Q: What does PBE+D3(BJ) give for the (100) surface plane of Al5P4As (I-4) (17.4 Å thin film)?
A: The valence band maximum below the vacuum level is 5.16 eV.

Q: What does PBE+D3(BJ) give for a neutral tin vacancy in a sheet of Sn2GeSe6 (27-atom simulation cell) (remark: doubtful)?
A: The valence band maximum below the vacuum level is 5.38 eV.

Measurements on KCl (Fm-3m) find an ionisation energy of 8.6 eV (slow-electron absorption).
Q: What does GGA-PBE give for the (110) surface plane of rock-salt muriate of potash (6.8 Å thin film)?
A: The valence band maximum below the vacuum level is 5.64 eV.

Task: estimate the LDA result for a (100)-oriented film of HfO2 (hafnium dioxide) (about 9 Å thick, with tin in place of the outermost hafnium).
Answer: valence band maximum below the vacuum level 5.90 eV

Task: estimate the r²SCAN result for the (010) surface plane of CuInSeS (Cc) (11.9 Å thin film).
Answer: valence band maximum below the vacuum level 5.13 eV

Task: estimate the r²SCAN result for the (100) surface plane of Cd2SSe (Pmn21) (4.2 Å thin film).
Answer: valence band maximum below the vacuum level 6.11 eV

Task: estimate the AM05 result for the (110) surface plane of c-boron monophosphide (16.0 Å thin film).
Answer: valence band maximum below the vacuum level 5.38 eV

Task: estimate the LDA result for the (11-20) surface plane of InGaS3 (R3c) (12.7 Å thin film).
Answer: valence band maximum below the vacuum level 6.61 eV